DFT results

| Formula | Space group | Case | Functional | Vacuum work function [eV] | expt. |
|---|---|---|---|---|---|
| Co<sub>2</sub>Ag | I4/mmm | (110) face, film 3.8 angstroms in thickness | GGA-PBEsol | 4.82 | - |
| WRuO4 | Cmmm | (100) surface, 10.2 Å film | GGA-PBE | 5.58 | - |
| Zr<sub>3</sub>Si<sub>2</sub> | - | slab cut parallel to the (100) plane, approximately 11 Å thick, with Ga on the outermost Si sites | GGA-PBE | 3.66 | - |
| Ni<sub>2</sub>PdSb<sub>4</sub> | C2/m | (001) face, film 15.9 angstroms in thickness | GGA-PBE | 4.51 | - |
| PdNiSi<sub>2</sub> | Pmc2<sub>1</sub> | (010) face, film 5.8 angstroms in thickness | r²SCAN | 4.27 | - |
| Al<sub>3</sub>In | I4/mmm | (100) face, film 10.5 angstroms in thickness | LDA | 4.44 | - |
| NiZnGaBi | P3m1 | (11-20) face, film 6.1 angstroms in thickness | RPBE | 4.05 | - |
| PdNi<sub>2</sub> | Immm | (100) face, film 6.6 angstroms in thickness | GGA-PBE | 4.54 | - |
| NbMn | - | slab cut parallel to the (010) plane, around 11 Å thick, {110} surface in the parent cubic setting, substitutional V on the outermost Mn sites | RPBE | 4.48 | - |
| wolfram (W) | - | slab cut parallel to the (110) plane, approximately 11 Å thick, with Ag on the outermost W sites | optB86b-vdW | 4.80 | - |
| rocksalt indium monoarsenide | Fm-3m | (001) face, film 16.9 angstroms in thickness | PBE+D3(BJ) | 4.49 | InAs (phase not stated): work function = 4.5 eV (2e+17 carriers per cm³, 4 K, electron field emission) |
| rock-salt TiN | Fm-3m | (110) surface, 4.5 Å film | GGA-PBEsol | 3.26 | TiN (Fm-3m): work function = 3.75 eV |
| Pt<sub>2</sub>Ni<sub>3</sub> | C2/m | (100) face, film 7.5 angstroms in thickness | GGA-PBE | 5.24 | - |
| TaIrSi | Pnma | (010) face, film 7.6 angstroms in thickness | optB88-vdW | 5.15 | - |
| GaAl<sub>4</sub>P<sub>3</sub>Sb<sub>2</sub> | R3m | (11-20) face, film 6.1 angstroms in thickness | GGA-PBEsol | 5.09 | - |
| NbS2 | P63/mmc | sheet, 1 layer | LDA | 6.30 | - |
| TaW<sub>3</sub>Mo | Fmm2 | (010) face, film 6.7 angstroms in thickness | r²SCAN | 4.86 | - |
| Mn3Sn | P63/mmc | (0001) surface, 4.2 Å film | GGA-PBE | 4.20 | - |
| MoRu | P-6m2 | (11-20) face, film 6.9 angstroms in thickness | BLYP | 3.44 | - |
| TaSiC<sub>2</sub> | P6<sub>3</sub>mc | (11-20) face, film 4.8 angstroms in thickness | GGA-PBE | 3.99 | - |
| RuNiAl<sub>2</sub> | P4/mmm | (110) face, film 12.6 angstroms in thickness | r²SCAN | 4.84 | - |
| TiMoSi<sub>2</sub> | Imm2 | (100) face, film 6.2 angstroms in thickness | GGA-PBEsol | 3.83 | - |
| WTiO<sub>4</sub> | Pmma | (100) face, film 3.9 angstroms in thickness | GGA-PBEsol | 4.48 | - |
| Tl | P63/mmc | (11-20) surface, 8.6 Å film | GGA-PBE | 3.51 | Tl (P63/mmc): work function = 3.84 eV (compiled value for the polycrystalline element) |